{"formula": "NaCeP2O7", "sg": "Pnma", "xc": "DFT-HSE06", "optical dielectric constant": 2.72, "index of refraction": 1.65, "n_max − n_min": 0.035, "reflectivity below the band gap": 0.060, "electronic polarizability α_e [Å³ per formula unit]": 12.6}
{"formula": "AgGaGeO4", "sg": "I-4", "xc": "DFT-HSE06", "optical dielectric constant": 3.11, "index of refraction": 1.76, "n_max − n_min": 0.020, "reflectivity below the band gap": 0.076, "electronic polarizability α_e [Å³ per formula unit]": 10.2}
{"formula": "rock-salt CaO", "sg": "Fm-3m", "xc": "DFT-r2SCAN", "optical dielectric constant": 3.52, "ε_0 − ε_∞": 10.5, "index of refraction": 1.88, "n_max − n_min": 0.000, "reflectivity below the band gap": 0.093, "electronic polarizability α_e [Å³ per formula unit]": 3.00, "measured": "electronic permittivity = 3.28 (square of refractive index, labelled sodium D line), refractive index = 1.838 (lime, at 589 nm)"}
{"formula": "Sr3CaF8", "sg": "I4/mmm", "xc": "DFT-HSE06", "optical dielectric constant": 2.11, "index of refraction": 1.45, "n_max − n_min": 0.000, "reflectivity below the band gap": 0.034, "electronic polarizability α_e [Å³ per formula unit]": 11.9}
{"formula": "olivine Li2ZnCl4", "xc": "DFT-HSE06", "optical dielectric constant": 2.80, "index of refraction": 1.67, "n_max − n_min": 0.040, "reflectivity below the band gap": 0.063, "electronic polarizability α_e [Å³ per formula unit]": 12.8}
{"formula": "Co2Mn3O8", "sg": "Pmn2_1", "xc": "r2SCAN+U and PBEsol+U", "optical dielectric constant": 8.34, "ε_0 − ε_∞": 6.59, "index of refraction": 2.89, "n_max − n_min": 0.517, "reflectivity below the band gap": 0.236, "electronic polarizability α_e [Å³ per formula unit]": 22.3}
{"formula": "CaF2", "sg": "Fm-3m", "xc": "DFT-HSE06", "optical dielectric constant": 2.11, "index of refraction": 1.45, "n_max − n_min": 0.000, "reflectivity below the band gap": 0.034, "electronic polarizability α_e [Å³ per formula unit]": 2.60, "measured": "electronic permittivity = 2.05 (fluorite, 300 K, FT-IR reflectivity and transmittance with Lorentz fit), refractive index = 1.43 (fluorite, at 1000 nm); CaF2 (Fm-3m): size of the birefringence = 0.0025 (evaporated film, from columnar microstructure, optic axis normal to film)"}
{"formula": "BaCo(SO4)2", "sg": "P-1", "xc": "r2SCAN+U and HSE06", "optical dielectric constant": 2.61, "ε_0 − ε_∞": 6.20, "index of refraction": 1.62, "n_max − n_min": 0.035, "reflectivity below the band gap": 0.055, "electronic polarizability α_e [Å³ per formula unit]": 14.0}
{"formula": "Mg6NiFeO8", "sg": "Pmmm", "xc": "r2SCAN+U and HSE06", "optical dielectric constant": 3.51, "ε_0 − ε_∞": 7.03, "index of refraction": 1.87, "n_max − n_min": 0.008, "reflectivity below the band gap": 0.092, "electronic polarizability α_e [Å³ per formula unit]": 16.3}
{"formula": "Ca3Ga3TaSi2O14", "sg": "P321", "xc": "DFT-HSE06", "optical dielectric constant": 3.14, "index of refraction": 1.77, "n_max − n_min": 0.059, "reflectivity below the band gap": 0.078, "electronic polarizability α_e [Å³ per formula unit]": 28.1}
{"formula": "LaYO3", "sg": "Imma", "xc": "DFT-HSE06", "optical dielectric constant": 4.00, "index of refraction": 2.00, "n_max − n_min": 0.085, "reflectivity below the band gap": 0.111, "electronic polarizability α_e [Å³ per formula unit]": 9.23}
{"formula": "Ba6Bi2Te3O18", "sg": "Immm", "xc": "DFT-r2SCAN", "remark": "has imaginary modes", "optical dielectric constant": 4.41, "index of refraction": 2.10, "n_max − n_min": 0.025, "reflectivity below the band gap": 0.126, "electronic polarizability α_e [Å³ per formula unit]": 58.6, "maximum polar LO phonon wavenumber [cm-1]": 718}